Simulation summary

Calculations on NdC4SeBr (space group Pm) with r2SCAN+rVV10 yield a crystallographic density Dx of 4.27 g cm⁻³ and a decomposition energy (negative if stable) of 76 meV atom⁻¹.
With r2SCAN, we obtain for KHg4 (space group I4/mmm) (no spin) an atomic volume of 31 A^3/atom.
With r2SCAN, we obtain for LiCaBO3 (space group P-1) a total magnetic moment per atom of 0.0 μB per atom.
Calculations on HfIr3B2 (space group P6/mmm) with PBE yield a crystallographic density Dx of 16.48 g cm⁻³, a decomposition energy (negative if stable) of 124 meV atom⁻¹, a cohesive energy (E_coh) of 7.36 eV atom⁻¹ and an electronic density of states at the Fermi level N(EF) of 0.41 per eV per atom.
Calculations on Fe3V2O8 (space group P1) with r2SCAN+U yield a formation energy per atom of -2.0 eV atom⁻¹.
Calculations on D03-ordered Fe3Co with r2SCAN yield a maximum local moment m_max of 2.87 μ_B, a net magnetization of 2.48 T, an abs((N_↑ − N_↓)/(N_↑ + N_↓)) at EF of 21 % and an E(lowest non-FM order) − E(FM) of 290 meV per magnetic atom. In the lab, Fe3Co (phase not stated) shows a saturation magnetisation of 2.504 T (298 K).
Calculations on ZrIrSn (space group P-62m) with PBE yield a formation energy per atom of -0.7 eV atom⁻¹.
With HSE06, we obtain for GaAl3N4 (space group P3m1) a calculated electronic band gap of 4.7 eV. In the lab, Al0.75Ga0.25N (alloy, wurtzite, P63mc) shows a band gap of 5.25 eV (film, 300 K, deep-UV photoluminescence).
With r2SCAN, we obtain for LiSr5Si2Bi (space group Pnma) a formation energy per atom of -0.6 eV atom⁻¹.
With r2SCAN+U, we obtain for NiRuOF7 (space group C2/m) a total magnetic moment per atom of 0.0 μB per atom.
With r2SCAN, we obtain for Cs2RbCrO4 (space group P21) a formation energy per atom of -2.0 eV atom⁻¹.
With r2SCAN, we obtain for Eu2InTaO6 (space group P21/c) a formation energy per atom of -2.9 eV atom⁻¹.
With HSE06, we obtain for TlInSnS4 (space group P2/m) a calculated lowest direct bandgap of 1.97 eV.
Calculations on La2Pd2O5 (space group P42/m) with r2SCANh yield a formation energy per atom of -2.4 eV atom⁻¹.
With PBE, we obtain for Ba2CaCl6 (space group Fm-3m) a crystallographic density Dx of 3.42 g cm⁻³, a decomposition energy (negative if stable) of 205 meV atom⁻¹ and a cohesive energy (E_coh) of 3.95 eV atom⁻¹.
With r2SCAN+rVV10, we obtain for OsSbTe (space group P21/c) a crystallographic density Dx of 10.94 g cm⁻³, a decomposition energy (negative if stable) of -31 meV atom⁻¹ and a cohesive energy (E_coh) of 4.77 eV atom⁻¹. When it is measured, the density is 10.96 g/cm³ (arsenopyrite type, 298 K, X-ray density).
With r2SCAN, we obtain for BaLaMn2O6 (space group P4/mmm) a maximum local moment m_max of 2.99 μ_B, a net magnetization of 0.69 T, an abs((N_↑ − N_↓)/(N_↑ + N_↓)) at EF of 100 % and an E(lowest non-FM order) − E(FM) of 21 meV per magnetic atom. When it is measured, the saturation moment per atom is 0.6 μB (A-site ordered perovskite, tetragonal, in 5 T field, magnetization).
Calculations on LuAsO4 (space group I41/a) with HSE06 yield a calculated electronic band gap of 5.9 eV.
With r2SCAN+rVV10, we obtain for post-aragonite SrCO3 (space group Pmmn) an atomic volume of 11 A^3/atom. Experimentally, SrCO3 (Pnma) has a volume of 12.95 Å³/atom (diffraction).
With HSE06, we obtain for KAg2VS4 (space group I-42m) a calculated lowest direct bandgap of 0.63 eV.
Calculations on RaHfO3 (space group Pm-3m) with r2SCAN yield an atomic volume of 15 A^3/atom.
With r2SCAN, we obtain for Ca2Pt6B3 (space group P-6m2) a formation energy per atom of -0.7 eV atom⁻¹.
With r2SCAN, we obtain for Na3Mg2NbO6 (space group C2/m) a total magnetic moment per atom of 0.0 μB per atom.
Calculations on ZrCuAl (space group Imma) with r2SCAN yield a bulk modulus K of 127 GPa.
Calculations on Bi2CuO2Br3 (space group Imm2) with r2SCANh yield a calculated lowest direct bandgap of 0.52 eV, a crystallographic density Dx of 7.26 g cm⁻³ and a decomposition energy (negative if stable) of 57 meV atom⁻¹.
Calculations on LaI3 (space group P63/m) with r2SCAN+rVV10 yield an atomic volume of 39 A^3/atom.
With PBE, we obtain for Cs2CrI2Cl2 (space group Cmce) a formation energy per atom of -1.3 eV atom⁻¹.
Calculations on LuTaO4 (space group P21/m) with r2SCANh yield a total magnetic moment per atom of 0.0 μB per atom.
With PBEsol+DMFT at 600 K, paramagnetic, we obtain for rutile NiF2 (space group P42/mnm) (double counting: following, kelvin: 600) a calculated paramagnetic-phase band gap from dynamical mean-field theory of 7.3 eV, a largest long-lived local moment along one axis in paramagnetic DMFT of 1.9 μ_B and a maximum DMFT instantaneous local moment √⟨m_z²⟩ of 1.95 μ_B. Measurements on NiF2 (P42/mnm) find a band gap of 9.0 eV.
With r2SCAN, we obtain for LiMnO2 (space group P21/c) a crystallographic density Dx of 4.41 g cm⁻³, a decomposition energy (negative if stable) of -37 meV atom⁻¹ and a cohesive energy (E_coh) of 4.83 eV atom⁻¹. Experiment gives LiMnO2 (orthorhombic, Pmmn) a density of 4.2 g/cm³.
With r2SCAN, we obtain for Li4Mn2AgAs3 (space group Imm2) a crystallographic density Dx of 4.59 g cm⁻³, a decomposition energy (negative if stable) of 11 meV atom⁻¹ and a cohesive energy (E_coh) of 3.03 eV atom⁻¹.
Calculations on NaPF6 (space group R3) with r2SCAN yield an electronic contribution to the dielectric constant from r2SCAN of 1.77.